Simulation summary

Task: estimate the DD-r2SCANH+SOC result for Bi2Sb4O8Te in P-1.
Answer: calculated band gap 2.36 eV

Task: estimate the LDA result for TaW<sub>3</sub>Rh<sub>2</sub> in Cmmm.
Answer: calculated band gap 0.00 eV

Task: estimate the WC result for RuRh<sub>4</sub>Al<sub>5</sub> in P4/mmm (in the RuCo<sub>4</sub>Al<sub>5</sub> lattice).
Answer: calculated band gap 0.00 eV

Task: estimate the DD-r2SCANH result for LuSc<sub>2</sub>Ga<sub>2</sub>N<sub>5</sub> in R-3m.
Answer: calculated band gap 2.11 eV

Task: estimate the HSE06 result for ordered Zn<sub>0.5</sub>Hg<sub>0.5</sub>Te in P3m1 (biaxially strained by +3% in the (11-20) plane, cell otherwise fixed).
Answer: calculated band gap 0.41 eV

Q: What does PBEsol give for Ba<sub>2</sub>SiGeO<sub>6</sub> in P2<sub>1</sub>?
A: The calculated band gap is 3.98 eV.

Task: estimate the HSE06 result for ordered PbSe<sub>0.8</sub>Te<sub>0.2</sub> in R-3m (biaxially strained by -2% in the (0001) plane).
Answer: calculated band gap 0.49 eV

Q: What does HSE12 give for TiCr2 in Fd-3m?
A: The calculated band gap is 0.00 eV.

Q: What does HSE06 give for La<sub>4</sub>Hf<sub>3</sub>ZrGe<sub>4</sub> in C2/m?
A: The calculated band gap is 0.00 eV.

Q: What does PBEsol give for Ge<sub>2</sub>N<sub>2</sub>S in I4/mmm?
A: The calculated band gap is 0.00 eV.

Task: estimate the MN12-SX result for Cs<sub>2</sub>NaTaTe<sub>3</sub>Se in Cm.
Answer: calculated band gap 2.05 eV

Q: What does HSE06 give for In<sub>4</sub>GaP<sub>4</sub>Sb in Imm2 (pressure: 1.5 GPa)?
A: The calculated band gap is 0.89 eV.

Task: estimate the PBEsol result for Nb<sub>3</sub>Ta<sub>2</sub>Mo in Amm2.
Answer: calculated band gap 0.00 eV

Q: What does MN15-L give for ordered SrSe<sub>0.5</sub>Te<sub>0.5</sub> in R3m?
A: The calculated band gap is 2.31 eV.

Q: What does HSE06 give for MoTi<sub>5</sub>N<sub>6</sub> in P4/mmm?
A: The calculated band gap is 0.00 eV.

Task: estimate the HISS+SOC result for Ba4Li3AgAs4 in Imm2 (on the lattice of Ba4Li3AgP4).
Answer: calculated band gap 1.36 eV

Q: What does MN12-SX give for Li6S2Se in I4/mmm (-1.5% biaxial strain in the (001) plane)?
A: The calculated band gap is 3.90 eV.

Q: What does HSE06 give for ZrNb<sub>3</sub>C<sub>2</sub>N<sub>2</sub> in P3m1 (in the TaNb<sub>3</sub>C<sub>2</sub>N<sub>2</sub> lattice)?
A: The calculated band gap is 0.00 eV.

Task: estimate the HISS result for SrSn<sub>3</sub>Te<sub>3</sub>Se in Amm2.
Answer: calculated band gap 0.52 eV

Q: What does PBE0 give for ordered Ge<sub>0.5</sub>Si<sub>0.5</sub>C in P-4m2?
A: The calculated band gap is 3.18 eV.

Q: What does PBEsol give for CuAgGa2S2Se2 in P1 (on the lattice of CuAgIn2S2Se2) (remark: doubtful: the gap is so narrow that the bands may be crossed or inverted)?
A: The calculated band gap is 0.07 eV.

Task: estimate the r2SCAN+rVV10 result for B<sub>6</sub>P<sub>2</sub>AsSb<sub>3</sub> in P3m1.
Answer: calculated band gap 0.29 eV

Q: What does HSE06 give for Co<sub>2</sub>HfSi<sub>2</sub> in I4/mmm (biaxially strained by -2% in the (110) plane)?
A: The calculated band gap is 0.00 eV.

Task: estimate the PBEsol result for LaPtO<sub>4</sub> in P-1 (in the LaNiO<sub>4</sub> lattice).
Answer: calculated band gap 0.00 eV

Task: estimate the HSE06+D3(BJ) result for MoSbBi in I4/mmm (pressure: 4 GPa).
Answer: calculated band gap 0.00 eV

Task: estimate the r2SCAN result for BaB<sub>2</sub>GeO<sub>6</sub> in R-3 (+1.5% strain along the [0001] axis, no transverse cell relaxation).
Answer: calculated band gap 4.93 eV

Q: What does HSE06 give for Ga<sub>4</sub>BP<sub>4</sub>Sb in R3m (pressure: 3 GPa)?
A: The calculated band gap is 0.00 eV.

Q: What does BEEF-vdW give for WPt8 in I4/mmm?
A: The calculated band gap is 0.00 eV.

Task: estimate the evGW@r2SCAN result for magnesium metagermanate in C2/m.
Answer: calculated band gap 6.48 eV
As measured, MgGeO3 (Pbca) has an optical gap of 5.68 eV (polycrystal, 295 K, diffuse reflectance).

Q: What does mBJ give for K3InI4 in I4/mmm?
A: The calculated band gap is 2.75 eV.

Q: What does HSEsol give for YIr<sub>2</sub>Al<sub>3</sub> in P6/mmm?
A: The calculated band gap is 0.00 eV.

Task: estimate the HSE06 result for Mg<sub>4</sub>YSc<sub>3</sub>Ir<sub>2</sub> in Amm2 (biaxially strained by -0.75% in the (010) plane).
Answer: calculated band gap 0.00 eV